DFT results

Formula, Symmetry, Case, Theory, Remark, Result, measured
Mo3C2, R-3c, -, DFT-PBEsol, -, average volume per atom 11 Å3/atom, -
Ti3NbC2, R-3m, dilute As solute, DFT-r2SCAN, -, ΔH_sol(As on C site) -0.43 eV; enthalpy of solution of As substituting for C at the solubility limit 2.47 eV; misfit volume of substitutional arsenic on the carbon sublattice 10.2 Å^3, -
GdGaO3, Pnma, (121) surface, DFT-r2SCAN, -, γ_surf 1.4 J/m², -
Ag2 Cd1 Ge1 Se3 Te1, No. 8, -, "HSE06 with spin-orbit coupling where it matters, averaged at 300 K, over all directions", -, average effective mass of holes with the HSE06 hybrid functional 0.42 m0, -
Ga1 Nb2 Ni3, No. 194, (0001) slab, DFT-r2SCAN, -, F adsorption energy (r2SCAN) -1.796 eV, -
Bi2 Ge1 O5, No. 36, -, DFT-HSE06, -, average volume per atom 15 Å3/atom, volume = 14.46 Å³/atom (diffraction)
Pt2 Sn1 Sr2, No. 15, neutral Sr-site vacancy (VSr), DFT-r2SCAN, -, change in total supercell magnetisation on introducing a vacancy 0.00 Bohr magnetons, -
rock-salt InAs, Fm-3m, -, DFT-HSE06, -, calculated band gap E_g 0.0 eV, "InAs (cubic, F-43m): band gap = 0.35 eV (293 K)"
Ag1 Dy1 Te2, No. 113, -, DFT-HSE06, -, formation energy per atom -1.1 eV per atom, -
γ-Si3N4, Fd-3m, -, DFT-HSE06, -, calculated band gap E_g 4.8 eV, "band gap = 5.05 eV (γ, spinel)"
dolomite-type SrSn(BO3)2, -, -, DFT-HSE06, -, calculated direct gap E_g^dir 6.29 eV; calculated fundamental gap including spin–orbit effects 5.77 eV, -
Cu1 Mn1 Ni1 O4, No. 74, (013) slab, r2SCAN+U, -, γ_surf 1.6 J/m², -
Ag2 Ba1 Sn2, No. 139, -, DFT-r2SCAN, -, calculated band gap E_g 0.0 eV, -
tantalum arsenide, No. 109, -, RPBE, −1.01 eV and −0.88 eV on other faces, DFT-RPBE adsorption energy E_ads of H -0.558 eV, -
1T-TiSe2, P-3m1, -, optB86b-vdW, -, average volume per atom 21 Å3/atom, volume = 21.60 Å³/atom (diffraction)
Cu2As2O7, C2/c, (110) surface, RPBE, relaxed again to an a axis 8% longer than its try's, DFT-RPBE adsorption energy E_ads of O 3.52 eV, -
Co2 Fe1, No. 164, (11-20) slab, DFT-r2SCAN, -, γ_surf 2.6 J/m², -
B4 Mn3 Mo3, No. 38, -, DFT-r2SCAN, -, density 8.02 g cm⁻³; E_hull (compound itself excluded from the hull) 25 meV per atom; cohesive energy (E_coh) 5.58 eV per atom; electronic density of states at the Fermi level N(E_F) 0.31 per eV per atom, -
ordered Zr0.125Ti0.875N, No. 225, "neutral N-site vacancy (VN), in the nitrogen-rich limit", DFT-r2SCAN, -, formation enthalpy 2.9 eV, -
O6 Sb1 Y3, No. 148, -, DFT-r2SCAN, -, calculated band gap E_g 2.4 eV, -
Br2 F2 Ge1, No. 15, -, r2SCAN+rVV10, -, formation energy per atom -1.6 eV per atom, -
Ca1 Cd1 Sb2, No. 62, "neutral Cd-site vacancy (VCd), in the cadmium-rich limit", r2SCAN+rVV10, -, formation enthalpy 0.4 eV, -
Au1 Cs8 Cu16 Se32 V7, No. 1, -, r2SCAN+rVV10, -, G 10 GPa; E 25 GPa, -
Ba(IO3)2, C2/c, -, DFT-HSE06, -, magnetization M 0.0 Bohr magnetons per atom, -
Ba1 Mn1 Na2 O8 V2, No. 147, -, r2SCAN+U, -, formation energy per atom -2.6 eV per atom, -
Al1 As1 Cd1 S1, No. 160, (11-20) slab, r2SCAN+rVV10, -, E_ads of H2O (this calculation's functional) -1.31 eV, -
WMn3B4, Pm, -, DFT-r2SCAN, -, magnetization M 0.9 Bohr magnetons per atom, -
N2 Ti5, No. 15, -, DFT-PBEsol, -, density 4.94 g cm⁻³; E_hull (compound itself excluded from the hull) 32 meV per atom; electronic density of states at the Fermi level N(E_F) 0.57 per eV per atom, -
Na3 Sb1 Te3, No. 198, (110) slab, r2SCAN+rVV10, -, γ_surf 0.3 J/m², -
Tc2 Ti1, No. 139, -, DFT-r2SCAN, -, K_0 248 GPa, -
Cd6MnO8, Fm-3m, -, DFT-r2SCAN, -, magnetization M 0.0 Bohr magnetons per atom, -
LaYbSe3, Cmcm, -, r2SCAN+rVV10, -, magnetization M 0.0 Bohr magnetons per atom, -